Pd₅Sr₂P₂ (P4/mmm, tetragonal), neutral B at an interstitial site, vs. pure elements, 36 atoms/cell by PET-OMAD-S (machine-learned potential) → defect formation energy 0.7 eV
Cu₄Ag₅(010) (Fmm2, orthorhombic), d_slab = 11.8 Å by r2SCAN → DOS within ~0.2 eV of E_F 0.310 states/eV per atom
cuprite Cu₂O(311), d_slab = 3.8 Å by HSE06 → calculated energy band gap 1.6 eV [experiment: bulk Cu2O (Pn-3m): band gap 2.1 eV (direct)]
CdI2-type CoBr₂, atomically thin sheet, 4-layer slab by LDA → largest local spin magnetic moment μ_spin 2.354 Bohr magnetons
LaSnBi2 (P4/mmm), neutral Bi interstitial, 32-atom cell by optB88-vdW → DOS within ~0.4 eV of E_F 0.541 states/eV per atom
Au2CuSn3 (C2/m), (100) surface, 6.5 Å film by PBEsol (remark: doubtful) → E_vac − E_F 4.5 eV
DyAgPb (P63mc) by PBEsol → mean atomic volume 24 Å3/atom
AcOH(110) (F4̄3m, cubic), d_slab = 8.3 Å by HSE06 → ionisation energy 4.8 eV
monoclinic ZrO₂(110), d_slab = 10.9 Å by HISS → calculated energy band gap 6.0 eV [experiment: bulk ZrO2 (P21/c): band gap 5.5 eV]
Ti₂Zr₂HfN₅ (I4mm, tetragonal), neutral Ti-site vacancy (site 1 of 2), vs. pure elements, 50 atoms/cell by PBEsol (remark: doubtful) → defect formation energy 2.6 eV
Pb₅SSe₃Te (Cm, monoclinic), neutral Pb-site vacancy (next to 2 S, 3 Se and 1 Te), vs. pure elements, 30 atoms/cell by r2SCAN (remark: doubtful) → defect formation energy 2.1 eV
ordered Hg₀.₅Zn₀.₅S(010) (Pna2₁, orthorhombic), d_slab = 11.9 Å by HISS → ionisation energy 6.8 eV